Calculated properties

At the r2SCAN level, Ni3Cu in Pmmm, #47 shows an average volume per atom of 10.7 Å3/atom.
At the r2SCAN shifted to the HSE06 gap with spin–orbit coupling level, bismuth magnesium titanate in P4mm, #99 shows a refractive index at 589 nm (E ⊥ c) of 2.66 and a real part of the refractive index for E ∥ c at 589 nm of 2.37.
According to r2SCAN, La2Pt4GeSb3 in P-4m2, #115 has a small-sphere absorption in water over the 400–700 nm range of 16 μm²/μm³ and a small-sphere absorption in water over the 700–1350 nm range of 7.3 μm²/μm³.
According to r2SCAN, MnFe2Pt in I4/mmm, #139 has a mean imaginary part of the interband dielectric function from 800 to 2500 nm of 27.
Measurements on BaMgGe (P4/nmm) find a volume of 28.42 Å³/atom (diffraction). At the r2SCAN level, BaMgGe in P4/nmm, #129 shows an average volume per atom of 28.8 Å3/atom.
At the r2SCAN level, Y6RuIn3 in P21/m, #11 shows a mean Y Bader volume of 19.2 Å3, a mean Ru Bader volume of 36.5 Å3 and a mean In Bader volume of 37.4 Å3.
According to r2SCAN+rVV10, RbNdTeSe in R3m, #160 has a heat of formation of -1.84 eV atom⁻¹.
At the r2SCAN level, Zr2RuZn in P4/mmm, #123 shows a G of 63.0 GPa, a modulus of elasticity of 165 GPa, a transverse contraction ratio of 0.31, a density ρ of 8.11 g/cm^3, a hydrostatic bulk modulus of 145 GPa and an elastic anisotropy (universal index) of 0.19.
At the r2SCAN shifted to the HSE06 gap with spin–orbit coupling level, KBiSnI6 in P312, #149 shows a refractive index at 589 nm (E ⊥ c) of 2.81 and a real part of the refractive index for E ∥ c at 589 nm of 2.69.
At the r2SCAN level, ErFe5P3 in Pnma, #62 shows a first-neighbor distance r(Fe–P) of 2.27 angstrom and a first-neighbor distance r(Er–P) of 2.80 angstrom.
According to r2SCAN, PbTe5O11 in C2/c, #15 has a n(Te 5p) per atom summed over filled states of 1.9, an occupied Te 5p band center relative to the valence band maximum of -4.33 eV, a n(O 2p) per atom summed over filled states of 5.0 and an occupied O 2p band center relative to the valence band maximum of -2.79 eV.
According to r2SCAN, Gd2Ni12P7 in P-6, #174 (remark: metallic, and in good metals electrons carry most of the heat) has a bulk modulus divided by modulus of rigidity of 2.32, a longitudinal sound velocity of 6.01 km s⁻¹, a transverse sound velocity of 3.14 km s⁻¹, a mean sound speed of 3.52 km s⁻¹, a Debye temperature θ_D of 454 K and a minimum lattice thermal conductivity of 1.3 W m-1 K-1.
At the r2SCAN level, Pr5Mg41 in I4/m, #87 shows an average volume per atom of 24.4 Å3/atom.
According to r2SCAN, Rh4Pt4In in I4/mmm, #139 has an ε_2 at 3 eV excluding the intraband (Drude) term of 13 and an ε_2 at 5 eV excluding the intraband (Drude) term of 4.9.
According to r2SCAN, CaCuGa6 in P4/mmm has a reflectance at a wavelength of 450 nm of 62 %, a reflectance at a wavelength of 550 nm of 63 %, a reflectance at a wavelength of 633 nm of 60 % and a reflectance at a wavelength of 650 nm of 60 %.
At the r2SCAN+rVV10 level, C10H8Cl2CuN2 in P-1, #2 shows an elastic tensor component C11 of 18.9 GPa, an elastic tensor component C12 of 7.9 GPa, an elastic tensor component C13 of 11.7 GPa, an elastic tensor component C22 of 57.7 GPa, an elastic tensor component C23 of 7.3 GPa and an elastic tensor component C33 of 30.2 GPa.
At the r2SCAN+rVV10 shifted to the HSE06 gap level, SrYCuTe3 in P21/m, #11 shows a refractive index n (λ → ∞) of 2.77, a clamped-ion dielectric permittivity ε(∞) of 7.66, a real refractive index (589 nm) of 3.16, a static electronic birefringence of 0.105, an optical anisotropy Δn (589 nm) of 0.227 and a photon energy hν at the 1 per micron onset of direct absorption of 1.98 eV.
At the r2SCAN level, Ta3Mo in P4/nmm shows a heat of formation of -0.11 eV atom⁻¹.
At the r2SCAN level, BaRhGa6 in P4/mmm, #123 shows a real part of the relative permittivity at 633 nm of -9.9 and an Im(ε) at 633 nm of 20.
At the r2SCAN level, BiGaO4 in Cmmm, #65 shows a bulk modulus divided by modulus of rigidity of 2.19, a longitudinal sound velocity of 6.00 km s⁻¹, a transverse sound velocity of 3.20 km s⁻¹, a mean sound speed of 3.57 km s⁻¹, a Debye temperature θ_D of 468 K and a minimum lattice thermal conductivity of 1.3 W m-1 K-1.
According to r2SCAN, Ca4Ag2N in I41/amd, #141 has a ⟨q_Bader⟩(Ca) of 1.31 e, a ⟨q_Bader⟩(Ag) of -1.59 e and a ⟨q_Bader⟩(N) of -2.07 e.
At the r2SCAN level, Mn2Co in Pnma, #62 shows an average volume per atom of 12.7 Å3/atom.
At the r2SCAN level, RuPtZnAl in F-43m, #216 shows a heat of formation of -0.68 eV atom⁻¹.
Measurements on ZnP2O6 (amorphous) find a density of 2.88 g/cm³ (melt-quenched glass). According to r2SCAN, alpha-zinc metaphosphate in C2/c, #15 has an energy above the hull (EAH) of 0.0 meV per atom, a cohesive energy of the solid of 5.03 eV atom⁻¹ and a density ρ of 3.63 g/cm^3.